Computed values

Mg2SeTe (space group P3m1), at 3 GPa / mBEEF / atomic volume: 28.0 A^3/atom
monoclinic O (oxygen) (space group #12) / r2SCAN+D4 / atomic volume: 11.7 A^3/atom
cubic SrPdAu$_{4}$ (space group #216) / WC / atomic volume: 19.8 A^3/atom
orthorhombic SbSeCl (space group #36) / r2SCAN+D3(BJ) / atomic volume: 28.1 A^3/atom
orthorhombic BaCaNi$_{2}$Ru$_{2}$Ge$_{4}$ (space group #21) / r²SCAN / atomic volume: 18.8 A^3/atom
tetragonal Sc$_{3}$AuGa$_{2}$ (space group #123) / r²SCAN / atomic volume: 19.0 A^3/atom
trigonal KBiS$_{2}$ (potassium bismuth sulfide) (space group #164) / PET-MAD-S 1.6+D3(BJ) (machine-learned potential) / atomic volume: 27.0 A^3/atom; vs expt.: KBiS2 (R-3m): volume 27.18 Å³/atom (293 K, diffraction)
cubic MgTaCu$_{2}$ (space group #225) / LDA / atomic volume: 13.9 A^3/atom
hexagonal Ni$_{3}$InSn$_{2}$ (space group #191), +1.5% biaxial strain parallel to (0001) / r²SCAN / atomic volume: 17.4 A^3/atom
Pb3PtS7Te (space group R3m) / r2SCAN+rVV10 / atomic volume: 25.9 A^3/atom
triclinic Sc$_{2}$TeSe$_{3}$ (space group #1), -4.5% biaxial strain parallel to (010) / r2SCAN+SOC / atomic volume: 24.8 A^3/atom
B20 cobalt monogermanide (space group #198) / MACE-MPA-0 (machine-learned potential) / atomic volume: 12.4 A^3/atom